Computed values

Calculations on NaSnN (P63mc) with HSE06@PBE yield a theoretical smallest direct gap of 2.208 eV.

With HSE03, we obtain for rutile GeO$_2$ ((001)-plane biaxial strain: +3%, cell clamped out of plane) a theoretical smallest direct gap of 2.714 eV. When unstrained GeO2 (rutile, P42/mnm) is measured, the band gap is 4.6 eV.

With GW (G0W0@PBE), we obtain for GaBNP (P3m1) (+3.6% biaxial strain in the (0001) plane) a theoretical smallest direct gap of 1.266 eV.

With hybrid DFT (HSE06), we obtain for half-Heusler ScPdSb (F-43m) a theoretical smallest direct gap of 1.540 eV.

Calculations on B$_3$N$_2$As (I$\bar{4}$m2) ((001)-plane biaxial strain: +1.6%, cell clamped out of plane) with AM05 yield a theoretical smallest direct gap of 1.060 eV.

With DFT-PBE, we obtain for hexagonal LiO (P63/mmc) (at 3 GPa) a theoretical smallest direct gap of 2.102 eV. When LiO (P63/mmc) at ambient pressure is measured, the optical gap is 3.0 eV (powder, 295 K, UV/Vis diffuse reflectance).

Calculations on fluorite CdF2 (Fm-3m) with SCAN yield a theoretical smallest direct gap of 4.133 eV. As measured, it has a smallest direct gap of 8.4 eV.

Calculations on ordered Mg$_{0.75}$Hg$_{0.25}$Se (P$\bar{4}$3m) with GW (G0W0@PBE) yield a theoretical smallest direct gap of 2.358 eV.

With DFT-PBEsol, we obtain for ordered In$_{0.5}$Ga$_{0.5}$N (P$\bar{4}$m2) a theoretical smallest direct gap of 0.292 eV. Experimentally, In0.5Ga0.5N (alloy, wurtzite, P63mc) has a band gap of 1.75 eV (film, 295 K, optical absorption).

Calculations on Al$_2$BAs$_3$ (I$\bar{4}$m2) with HSE06@PBE yield a theoretical smallest direct gap of 1.601 eV.

With hybrid DFT (HSE06), we obtain for antifluorite Rb2S (Fm-3m) (+1.2% biaxial strain in the (110) plane) a theoretical smallest direct gap of 3.388 eV.

With HSE06@PBE, we obtain for AlN (under biaxial strain of +0.5% in the (0001) plane) a theoretical smallest direct gap of 5.415 eV. In experiments on unstrained AlN (2H, P63mc), the band gap is 6.2 eV (300 K).

Calculations on zinc-blende SiC with DFT (LDA) yield a theoretical smallest direct gap of 4.511 eV. Experimentally, it has a smallest direct gap of 6.0 eV (3C, 298 K).

With DFT (r2SCAN), we obtain for ZnSe (under biaxial strain of +2% in the (001) plane) a theoretical smallest direct gap of 1.694 eV. In the lab, unstrained ZnSe (F-43m) shows a band gap of 2.7 eV (bulk).

Calculations on rock-salt SrS (under biaxial strain of +3.6% in the (001) plane) with PBE0@PBE yield a theoretical smallest direct gap of 4.781 eV. When unstrained SrS (NaCl type, Fm-3m) is measured, the smallest direct gap is 4.83 eV (single crystal, 2 K, direct gap at X point).

Calculations on zinc-blende BeS (uniaxial strain ε = +3% along [111]) with DFT-PBEsol yield a theoretical smallest direct gap of 4.982 eV.

Calculations on Mg3Sb2 (P-3m1) with HSE06@PBE yield a theoretical smallest direct gap of 1.736 eV.

With GW (G0W0@PBEsol), we obtain for AlAs (keeping the GaAs lattice) a theoretical smallest direct gap of 2.870 eV. Experimentally, unstrained AlAs (F-43m) has a smallest direct gap of 3.0 eV (approximate).

Calculations on LiPbF$_3$ (Pm$\bar{3}$m) (keeping the LiBaF$_3$ lattice) with hybrid DFT (HSE06) yield a theoretical smallest direct gap of 5.207 eV.

Calculations on GaBPSb (P3m1) (under biaxial strain of +1% in the (0001) plane) with PBEsol+D3(BJ) yield a theoretical smallest direct gap of 0.811 eV.

With revPBE+D3(BJ), we obtain for ordered In$_{0.5}$Al$_{0.5}$N (R3m) (under biaxial strain of -1.5% in the (0001) plane) a theoretical smallest direct gap of 0.970 eV. When In0.5Al0.5N (alloy, wurtzite, P63mc) is measured, the optical gap is 2.56 eV (film, sputtered on sapphire, degenerate n-type 10^20-10^21 cm-3, Burstein-Moss shifted).

Calculations on B3As2Sb (P3m1) with hybrid DFT (HSE06) yield a theoretical smallest direct gap of 2.372 eV.

Calculations on cadmoselite (CdSe) with PBE0@PBE yield a theoretical smallest direct gap of 2.182 eV. In experiments on CdSe (P63mc), the band gap is 1.8 eV (295 K).

With DFT-PBEsol, we obtain for LiHF$_2$ (R$\bar{3}$m) a theoretical smallest direct gap of 8.325 eV.